Computed values

| compound | space group | system | method | remark | result | lab value |
|---|---|---|---|---|---|---|
| ordered In$_{0.75}$Ga$_{0.25}$S | I422 | at 0.5 GPa | PBE0@PBE | - | calculated lowest direct bandgap 1.268 eV | - |
| alpha-PbO2-type SiO$_2$ | - | - | LDA | - | mean high-frequency relative permittivity 3.539; directionally averaged long-wavelength refractive index 1.881 | SiO2 (amorphous, fused silica): refractive index = 1.484 (at 313.2 nm); SiO2 (phase not stated): electronic permittivity = 2.3 (from n squared) |
| cristobalite-type GeO$_2$ | P4$_1$2$_1$2 | +1% uniaxial strain along [110], other dimensions held | PBEsol | - | minimum optical phonon frequency ω$_{min}$ at the Γ point (imaginary modes negative) 67.77 cm^-1; mean high-frequency relative permittivity 2.941; directionally averaged long-wavelength refractive index 1.715 | unstrained GeO2 (P42/mnm): electronic permittivity = 4.1 (in the basal plane); unstrained GeO2 (hexagonal, P3121): refractive index = 1.71 |
| Ga$_2$AlP$_2$As | Imm2 | - | PET-OMat-S (machine-learned potential) | - | Voigt–Reuss–Hill shear modulus 45.23 GPa; Hill-averaged Young's modulus 112.2 GPa | - |
| bronze-phase TiO$_2$ | - | - | PBE | - | shortest Ti–X distance (X in the first shell) 1.777 Å; distance from Ti to its farthest first-shell neighbor 2.161 Å | - |
| Li$_2$Mn$_3$SbO$_8$ | P31c | - | r2SCAN | - | largest single-site spin moment (m$_{max}$) 3.760 Bohr magnetons | - |
| titanium platinum silicide (Ti$_3$PtSi$_4$) | Pm | - | r2SCAN | - | unit-cell edge length a 4.923 Å; unit cell dimension b 3.712 Å; unit-cell parameter c 6.458 Å; ρ 6.348 g cm⁻³; nearest-neighbor distance averaged over all atoms 2.465 Å; angle between the a and c axes of the conventional cell 91.17 deg | - |
| TiZrCN | P4/mmm | +3% uniaxial strain along [100], other dimensions held | SevenNet-0 (machine-learned potential) | without LO-TO splitting | ω$_{max}$(Γ) 511 cm^-1 | - |
| Co$_2$Ir intermetallic | I4/mmm | - | PBE | - | DOS near E$_F$ (about ±0.4 eV) 1.318 states/eV per atom; largest single-site spin moment (m$_{max}$) 1.511 Bohr magnetons | - |
| rock-salt TaC | Fm-3m | -2.4% biaxial strain in the (001) plane | PET-OMAD-S (machine-learned potential) | - | atomic volume 10.5 Å³ per atom | unstrained TaC (Fm-3m): volume = 11.04 Å³/atom (diffraction) |
| ordered Ge$_{0.4}$Si$_{0.6}$ | C2/m | +1.2% biaxial strain in the (001) plane | Tersoff (force field) | - | atomic volume 21.3 Å³ per atom | - |
| hafnium zirconium titanium nitride (HfZr$_2$TiN$_4$) | C2 | - | PW91 | doubtful: it includes the strain energy of another functional's geometry | energy relative to the Pmm2 ordering with 62% unlike pairs -7.142 meV atom⁻¹ | - |
| Al$_6$P$_5$As | P3m1 | - | GFN1-xTB (tight binding) | - | atomic volume 21.5 Å³ per atom | - |
| Li$_2$AuSn intermetallic | F$\bar{4}$3m | - | PBEsol | without LO-TO splitting | ω$_{max}$(Γ) 350 cm^-1 | - |
| cadmium zinc telluride (CdZn$_2$Te$_3$) | Cm | Cm order with 50% unlike pairs | PET-OMat-S (machine-learned potential) | - | energy relative to the Cm ordering with 44% unlike pairs -5.788 meV atom⁻¹ | - |
| FeBi | Cmcm | - | LDA | not the ground state | atomic volume 19.3 Å³ per atom | - |